{"formula": "MgZn2O3", "sg": "Imm2", "case": "(010) surface, 19.4 Å film", "xc": "HSE06@PBE", "calculated band gap [eV]": 3.27, "experiment": "MgZn2O3 (alloy, P63mc): band gap 3.99 eV (film, optical transmission)"}
{"formula": "rock-salt ScP", "sg": "Fm-3m", "case": "(001) surface, 15.8 Å film", "xc": "PBEsol", "surface energy [J/m²]": 0.89}
{"formula": "ordered InP0.6As0.4", "sg": "Cm", "xc": "PET-MAD-S 1.6 (machine-learned potential)", "bulk modulus [GPa]": 61}
{"formula": "thortveitite-type In2Ge2O7", "sg": "C2/m", "xc": "PBEsol", "energy of formation [eV per atom]": -1.72}
{"formula": "CuAuSn", "sg": "I4/mmm", "case": "(001) surface, 19.4 Å film", "xc": "LDA", "density of states within about 0.2 eV of the Fermi level [states/eV per atom]": 0.436}
{"formula": "Sr3Ta2NbO9", "sg": "P-3m1", "xc": "r²SCAN", "calculated band gap [eV]": 0.00}
{"formula": "BaSr2Ti3O9", "sg": "P-3m1", "xc": "HSE06", "calculated widest gap near the Fermi level [eV]": 3.233, "calculated gap between filled and empty levels [eV]": 3.233}
{"formula": "Cs3OBr", "sg": "Pm-3m", "xc": "PBE", "lattice constant a [Å]": 5.889, "density [g/cm³]": 4.022, "mean distance to the nearest neighbour [Å]": 3.188, "mean distance from Cs to its 2 nearest neighbours [Å]": 2.944}
{"formula": "CoNi2Si6", "sg": "P-3m1", "case": "In substituting for Si (next to 4 Ni), 4.17% In", "xc": "PBE", "density of states within about 0.4 eV of the Fermi level [states/eV per atom]": 0.214}
{"formula": "ordered Al0.5Ga0.5BN2", "sg": "Amm2", "xc": "PET-MAD-S 1.6+D3(BJ) (machine-learned potential)", "energy of formation [eV per atom]": -0.96}
{"formula": "VOCl", "sg": "Pmmn", "xc": "LDA", "density of states within about 0.4 eV of the Fermi level [states/eV per atom]": 0.797, "spin polarisation near the Fermi level [%]": 98.03, "largest spin moment on one atom [μB]": 1.480, "experiment": "ordered moment 1.48 μB (orthorhombic, for V, 4 K)"}
{"formula": "CoRhAl2", "sg": "P4/mmm", "case": "(110) surface, 4.2 Å film", "xc": "PBE", "remark": "doubtful", "net moment [μB per atom]": 0.24}
{"formula": "AlPS4", "sg": "I222", "case": "substitutional I impurity at the S site (IS), 25% I", "xc": "rev-vdW-DF2", "mean distance from the doped site to its 2 nearest neighbours [Å]": 2.859, "change in volume per atom [%]": 14.34}
{"formula": "3R-MoS2", "sg": "R3m", "case": "nanosheet, 1 layer", "xc": "SCAN", "mean electron mass [electron masses]": 0.46}
{"formula": "CoNiSi2", "sg": "Pmn21", "xc": "r²SCAN", "density of states within about 0.2 eV of the Fermi level [states/eV per atom]": 0.294}
{"formula": "sphalerite-type CdTe", "case": "substitutional Hg impurity at the Cd site (HgCd), 1 in 16", "xc": "r²SCAN", "lattice constant a [Å]": 6.564, "mean distance from the doped site to its 4 nearest neighbours [Å]": 2.850, "change in volume per atom [%]": 0.047}
{"formula": "rock-salt ScN", "case": "(001) surface, 8.9 Å film", "xc": "PBEsol", "work function [eV]": 3.55}
{"formula": "ordered In0.5Al0.5N", "sg": "P3m1", "xc": "HSE06@PBE", "calculated smallest direct gap [eV]": 2.059, "experiment": "In0.5Al0.5N (alloy, wurtzite, P63mc): optical gap 2.56 eV (film, sputtered on sapphire, degenerate n-type 10^20-10^21 cm-3, Burstein-Moss shifted)"}
{"formula": "Ir4Pd", "sg": "C2/m", "case": "(100) surface, 11.9 Å film", "xc": "PBE", "calculated band gap [eV]": 0.00}
{"formula": "rock-salt CsF", "sg": "Fm-3m", "case": "(110) surface, 8.4 Å film", "xc": "LDA", "electron affinity [eV]": 0.99}
{"formula": "ZnSnAsSb", "sg": "R3m", "case": "(11-20) surface, 6.4 Å film", "xc": "PBEsol", "calculated band gap [eV]": 0.00}
{"formula": "LaIrSi3", "sg": "I4mm", "xc": "PBE", "lattice constant a [Å]": 4.300, "lattice constant c [Å]": 9.892, "density [g/cm³]": 7.544, "mean distance to the nearest neighbour [Å]": 2.550, "shortest distance between two atoms [Å]": 2.393, "experiment": "a = 4.278, c = 9.831 Å (BaNiSn3 type, powder x-ray diffraction)"}
{"formula": "Mo4SSeTe6", "case": "neutral Te-on-Mo antisite (next to 2 Mo, 1 Se and 5 Te) in a sheet, 24-atom cell, from the pure elements", "xc": "r²SCAN", "remark": "doubtful: it includes the strain energy of another functional's geometry", "defect formation energy [eV]": 3.23}
{"formula": "tetragonal ZrO2", "case": "(100) surface, 9.1 Å film", "xc": "PBE0@PBE", "electron affinity [eV]": 1.13, "experiment": "ZrO2 (phase not stated): electron affinity 2.07 eV"}